Calculated properties

formula & symmetry & case & theory & remark & result & experimental value \\
\hline
TiBiRu$_{2}$O$_{6}$ & R3 & - & LAK & doubtful: it includes the strain energy of another functional's geometry & formation energy per atom -1.66 eV/atom & - \\
SnSiGeO$_{6}$ & P1 & (010) biaxial strain, ε = +0.8% & PBEsol & doubtful & direction-averaged hole mass m$_{h}$ (harmonic mean) 4.059 m_0 & - \\
SnPb$_{3}$O$_{4}$ & I4mm & (001) biaxial strain, ε = +2.4% & rev-vdW-DF2 & - & calculated direct band gap 1.619 eV & - \\
TlBiS$_{2}$ & R-3m & - & r²SCAN & - & cell length a 4.120 angstrom; unit cell dimension c 22.26 angstrom; D$_{calc}$ 7.269 g/cm^3; mean nearest-neighbour distance 2.936 angstrom & a = 4.104, c = 21.872 Å (295 K, diffraction) \\
RuCo$_{11}$ & Pmm2 & - & PBE & - & formation energy per atom 0.05 eV/atom & - \\
rock-salt AgCl & - & uniaxial strain ∥ [110]: +1.5% & PBEsol & - & D$_{calc}$ 5.891 g/cm^3; mean nearest-neighbour distance 2.715 angstrom; shortest Cl–neighbor distance in the first coordination shell 2.715 angstrom; longest Cl–neighbour distance in the first coordination sphere 2.728 angstrom; average Poisson strain -0.686 % & unstrained AgCl (chlorargyrite, rock salt, Fm-3m): density = 5.571 g/cm³ (299 K, X-ray diffraction) \\
Y$_{3}$C$_{2}$Br & P-3m1 & (0001) biaxial strain, ε = +0.75% & LDA & - & energy relative to the unstrained structure 1.455 meV per atom; average in-plane stress (tensile positive) 1.708 GPa & - \\
Na3LiNb4O12 & C2 & +1.5% biaxial strain in the (001) plane, other dimensions held & PBEsol & - & electron band mass 4.41 m_0 & - \\
Al$_{7}$P$_{3}$As$_{2}$Sb$_{2}$ & R3m & (0001) biaxial strain, ε = -4.5% & r²SCAN & - & cell length a 3.867 angstrom; unit cell dimension c 71.42 angstrom; D$_{calc}$ 3.637 g/cm^3; mean nearest-neighbour distance 2.397 angstrom; shortest P–neighbor distance in the first coordination shell 2.352 angstrom; longest P–neighbour distance in the first coordination sphere 2.369 angstrom & - \\
CdGePAs & R3m & uniaxial strain ∥ [0001]: -3% & PBE & - & electronic density of states near the Fermi level (within about 0.2 eV) 0.324 states/eV per atom & - \\
SnSi$_{4}$C$_{5}$ & I-4 & - & LDA & - & formation energy per atom -0.01 eV/atom & - \\
Na2TaNbO6 & P4/mmm & - & RPBE & doubtful & electron band mass 0.41 m_0 & - \\
Bi3SbSe6 & - & sheet & LDA & - & EA 5.27 eV & - \\
Na$_{2}$MgSe$_{2}$ & Ibam & - & PBEsol & - & B$_{0}$ 27 GPa & - \\
CdSn$_{5}$O$_{6}$ & Cm & uniaxial strain ∥ [100]: -1.5% & LDA & - & energy relative to the unstrained structure 1.104 meV per atom; axial stress under uniaxial loading (tensile positive) -1.454 GPa & - \\
GaSe & F-43m & - & vdW-DF-C09 & - & formation energy per atom -0.21 eV/atom & GaSe (P-6m2): formation enthalpy = -159 kJ/mol (298 K) \\
InGa$_{4}$N$_{5}$ & R3m & - & LDA & - & cell volume per atom 11.9 Å³/atom & - \\
IrCo$_{2}$Al$_{6}$ & P4/mmm & pressurized to 4 GPa & r²SCAN & - & electronic density of states near the Fermi level (within about 0.2 eV) 0.358 states/eV per atom & - \\
Ti & Im-3m & - & WC & - & electronic density of states near the Fermi level (within about 0.2 eV) 2.310 states/eV per atom; average Fermi velocity 2.967 10⁵ m/s & - \\
BaC$_{2}$ & C2/c & - & PBE & - & shortest Ba–X distance (X any atom) 2.971 angstrom & - \\
HfTiO$_{4}$ & P2/c & uniaxial strain ∥ [001]: +0.5% & MACE-MPA-0 (machine-learned potential) & - & energy relative to the unstrained structure 0.203 meV per atom; axial stress under uniaxial loading (tensile positive) 1.150 GPa & - \\
InP & P63mc & on the lattice of InAs & HSE06 & - & calculated E$_{gap}$ 0.74 eV & InP (P63mc): band gap = 1.42 eV (nanostructure, 300 K, photoluminescence) \\
Ge3Si3N8 & R3 & - & PET-OMAD-S (machine-learned potential) & - & elastic constant C$_{44}$ 101.7 GPa & - \\
Ca$_{3}$Ga & Fm-3m & - & SevenNet-l3i5 (machine-learned potential) & - & G$_{H}$ 3.35 GPa; VRH Young's modulus 9.64 GPa; elastic constant C$_{11}$ 27.11 GPa; elastic constant C$_{12}$ 25.07 GPa; elastic constant C$_{44}$ 7.00 GPa; Poisson's ratio (Hill) 0.438 & - \\
In$_{2}$GaAl$_{3}$N$_{6}$ & Cm & - & LDA & - & direction-averaged hole mass m$_{h}$ (harmonic mean) 0.624 m_0 & - \\
NbTe$_4$W & - & nanosheet, -1% in-plane biaxial strain & CHGNet 0.3.0 (machine-learned potential) & - & energy relative to the unstrained structure 0.806 meV per atom; average in-plane stress (tensile positive) -0.331 N/m & - \\
GaIn6P7 & R3m & -2.4% biaxial strain in the (0001) plane & PBEsol & - & strain perpendicular to the (0001) plane 1.475 % & - \\
SrNi$_{2}$As$_{2}$ & I4/mmm & (001) biaxial strain, ε = +1% & PBE & - & strain perpendicular to the (001) plane -2.422 % & - \\
LiScS$_{2}$ & R3m & - & PBE & - & D$_{calc}$ 2.060 g/cm^3; mean nearest-neighbour distance 2.397 angstrom; cell length a 4.097 angstrom; unit cell dimension c 19.31 angstrom; average Sc-site bond length (4 nearest neighbors) 2.471 angstrom & - \\
CoAg$_{2}$Cu & Ama2 & - & PBEsol & - & longest Cu–neighbour distance in the first coordination sphere 2.998 angstrom & - \\
Ga3Al2Sb5 & R3m & - & revPBE+D3(BJ) & doubtful: the cell isn't fully relaxed & cell volume per atom 28.4 Å³/atom & - \\
KScPBr & R3m & - & PBE & - & static dielectric constant κ 14.2 & - \\